Simulation summary

HSE06 hybrid DFT gives Sr3MgHfN4 [Pnna] a calculated direct band gap of 2.60 eV and a bandgap calculated with spin–orbit coupling (SOC) of 2.60 eV.
r2SCAN meta-GGA predicts that a neutral Lu vacancy in LuVO3 [Pnma] has a total magnetic moment change ΔM upon vacancy formation of -3 μB.
r2SCAN0 gives Mg7Cd(TeO4)(SO4)7 [P1, #1] an average volume per atom of 11.4 Å³ per atom.
r2SCAN meta-GGA gives the Th7ZrN8H8 (111) surface [F-43m, #216] (remark: may be polar) a surface energy σ of 1.53 J m-2.
HSEsol gives PbIn32Sn8S31 [R3, #146] a ΔH_f of -0.56 eV/atom.
r2SCAN+U gives Fe2Cr3O12 [R-3, #148] a compression modulus of 25 GPa.
r2SCAN meta-GGA predicts that Sr6NbO8 [Fm-3m, #225] has a ΔH_f of -2.96 eV/atom.
r2SCAN meta-GGA predicts that Li2NiZnSb2 [I-42d, #122] has a rigidity modulus of 31 GPa and a modulus of elasticity in tension of 80 GPa.
r2SCAN meta-GGA gives the Ca2GaAlO5 (110) surface [Ima2, #46] a surface energy σ of 1.46 J m-2.
revTPSS gives TaW2Pt [P4/nmm, #129] a density ρ of 19.34 g/cm³ and a N(E_F) of 0.51 per eV per atom.
r2SCAN+rVV10 predicts that the RhIn2Ga (100) surface [P4_2/mnm, #136] has a work function Φ of 4.10 eV.
r2SCAN meta-GGA gives Ti18Al5Ge7N9 [Cm, #8] a ΔH_f of -1.17 eV/atom.
r2SCAN+rVV10 predicts that the Ba2MnNi2 (0001) surface [P-3m1, #164] has a work function Φ of 2.65 eV.
r2SCAN+rVV10 gives W2TeSe3 [P-6m2] a ΔH_f of -0.45 eV/atom.
r2SCAN+U gives rhombohedral BiFeO3 a largest atom-resolved magnetic moment of 3.90 μB, a volume magnetization μ_0M of 0.00 T and a lowest energy among non-FM spin configurations, referenced to FM of -210 meV per magnetic atom. In experiments on BiFeO3 (R3c), the ordered moment is 3.9 μB (for Fe, give or take 0.2, including the spin that spreads onto neighbouring oxygen, at 5 K, by inelastic neutron scattering, on a single crystal). In experiments on BiFeO3 (R3c), the saturation magnetisation is 0.01488 T (film, 298 K, weak ferromagnetism, maximum field 2387 kA/m).
r2SCAN meta-GGA predicts that the ZrGeSi (114) surface [I4_1/amd, #141] has a work function Φ of 4.14 eV.
r2SCAN meta-GGA gives the (111) surface of Cu15Si4 [I-43d] (remark: on the Cu side of (111), next to Cu) a ΔE‡_diss(CH4*, r²SCAN) of 1.20 eV, a r2SCAN CH4(g) dissociative chemisorption barrier of 1.04 eV, a r2SCAN dissociative adsorption energy of CH4 (adjacent fragments) of 0.81 eV and a CH4 dissociation TS energy (r2SCAN) of 1.04 eV.
r2SCAN meta-GGA gives YZrRe3Os [P6_3mc, #186] a ΔH_f of -0.34 eV/atom.
r2SCAN meta-GGA predicts that the SrTh2(CN2)2N2 (11-20) surface [R-3m, #166] has an ionization energy (IE) calculated with a semilocal XC functional of 3.18 eV and a depth of the conduction band minimum below the vacuum level in semilocal DFT of 0.92 eV.
r2SCAN+rVV10 gives Ag3SiTe3 [P-3, #147] an average volume per atom of 28.2 Å³ per atom.
r2SCAN meta-GGA predicts that the MgZrAs2 (100) surface [I4_1/amd, #141] has a surface energy σ of 0.54 J m-2.
r2SCAN+rVV10 predicts that Cs5As3O10 [C2] has a density ρ of 4.39 g/cm³, an energy relative to competing phases of 8 meV/atom and a cohesion energy of 4.14 eV/atom.
r2SCAN meta-GGA gives the Ni4Ga2Ge5 (01-12) surface [R-3m, #166] (no spin) a work function Φ of 4.65 eV.
r2SCAN+U predicts that Ba16LaCu7PaTe7O48 [Cmmm] has a ΔH_f of -2.27 eV/atom.